Calculated properties

When Sn3GeO8 (Immm) is calculated with DFT (PBEsol), the atomic volume is 11.5 Å3/atom.
We ran rigid-ion Morse (force field) on SnGeO4 (P2/c) (-3.6% biaxial strain in the (100) plane) and found that its atomic volume is 10.1 Å3/atom.
We ran DFT (r2SCAN) on cubic Na3NbS4 (P-43m) and found that its atomic volume is 40.9 Å3/atom.
We ran MACE-MPA-0 (machine-learned potential) on monoclinic Sc3NiSi3 (C2/m) and found that its atomic volume is 16.7 Å3/atom.
When orthorhombic Sc4InN5 (Immm) (+0.75% biaxial strain parallel to (100)) is calculated with DFT (PBEsol), the atomic volume is 11.6 Å3/atom.
When Na3Cr3VO8 (C2/m) is calculated with PBE+U, the atomic volume is 11.4 Å3/atom.
When tetragonal La2CuAl (P4/mmm) (ε_[001] = -1.5%, uniaxial) is calculated with DFT (PBE), the atomic volume is 25.9 Å3/atom.
When trigonal Ge7C (P3m1) is calculated with DFT (PBEsol), the atomic volume is 20.1 Å3/atom.
We ran DFT (r2SCAN) on ZrWO5 (Pm) (+1% biaxial strain in the (001) plane) and found that its atomic volume is 13.9 Å3/atom.
We ran MACE-MPA-0 (machine-learned potential) on delafossite copper aluminum oxide (R-3m) and found that its atomic volume is 10.3 Å3/atom. Measurements on it find a volume of 10.04 Å³/atom (diffraction).
When hexagonal Mn2SSe (P-6m2) (pressure: 4 GPa) is calculated with DFT (r2SCAN) (remark: doubtful: it relaxed to a cell whose proportions differ from the given one's by over 8%), the atomic volume is 18.4 Å3/atom.
We ran DFT (LDA) on trigonal Ge2Al2Te5 (P-3m1) (-1.2% biaxial strain parallel to (0001)) and found that its atomic volume is 25.4 Å3/atom.
We ran MACE-MPA-0 (machine-learned potential) on monoclinic MnVNP (Cc) and found that its atomic volume is 11.4 Å3/atom.
When tetragonal Mn3AgN (P-4m2) is calculated with DFT (PBE), the atomic volume is 12.4 Å3/atom. In the lab, Mn3AgN (Pm-3m) shows a volume of 12.99 Å³/atom (diffraction).
We ran DFT (PBEsol) on TlGeI3 (R3m) and found that its atomic volume is 39.6 Å3/atom.
When β1-trinickel silicide (pressure: 10 GPa) is calculated with CHGNet 0.3.0 (machine-learned potential), the atomic volume is 10.2 Å3/atom.
We ran r2SCAN+rVV10 on Ge4Se3Te (Pm) and found that its atomic volume is 24.9 Å3/atom.
We ran PBE+D3(BJ) on hexagonal gallium(II) sulfide (GaS) (P63mc) and found that its atomic volume is 21.7 Å3/atom. In experiments on GaS (P63/mmc), the volume is 21.57 Å³/atom (diffraction).
We ran SevenNet-l3i5 (machine-learned potential) on fcc barium and found that its atomic volume is 64.0 Å3/atom. Experiment gives Ba (Im-3m) a volume of 62.50 Å³/atom (5 K, diffraction).
When NaBiS2 (I41/amd) is calculated with PBE+D3(BJ), the atomic volume is 23.1 Å3/atom.
We ran Stillinger-Weber (force field) on trigonal CdZnSeTe (P3m1) and found that its atomic volume is 28.1 Å3/atom.
We ran DFT (PBEsol) on hexagonal LaRe3Si2 (P6/mmm) and found that its atomic volume is 17.1 Å3/atom.
We ran DFT (PBEsol) on orthorhombic La2Ni2GaAs (Imm2) and found that its atomic volume is 20.4 Å3/atom.
We ran DFT (PBE) on G-phase Zr6Co7Al16 and found that its atomic volume is 15.1 Å3/atom.
We ran PET-OMat-S (machine-learned potential) on HfZrNbN3 (P-3m1) (-3% biaxial strain in the (0001) plane) and found that its atomic volume is 11.3 Å3/atom.
When trigonal Cd3HgZn2Te6 (P3m1) is calculated with DFT (PBE), the atomic volume is 33.8 Å3/atom.
We ran PET-OMat-S (machine-learned potential) on hexagonal molybdenum monocarbide (MoC) (P63/mmc) and found that its atomic volume is 10.5 Å3/atom.
When rhombohedral ZnPtF6 (R-3) (ε_[11-20] = -0.5%, uniaxial) is calculated with PET-OMat-S (machine-learned potential), the atomic volume is 13.2 Å3/atom. Experiment gives unstrained ZnPtF6 (R-3) a volume of 12.37 Å³/atom (diffraction).
When orthorhombic MnZnO2 (Pmc21) (-2% biaxial strain parallel to (001)) is calculated with optB88-vdW, the atomic volume is 12.6 Å3/atom.
When Ag2PdSn (Pm) is calculated with DFT (PBE), the atomic volume is 18.3 Å3/atom.
We ran SevenNet-0 (machine-learned potential) on β-manganese pyrovanadate (C2/m) (ε_[100] = -1.5%, uniaxial) and found that its atomic volume is 13.4 Å3/atom. Measurements on unstrained Mn2V2O7 (C2/m) find a volume of 12.85 Å³/atom (diffraction).
We ran PET-OMat-S (machine-learned potential) on cubic Ni3O4 (Fd-3m) and found that its atomic volume is 10.3 Å3/atom.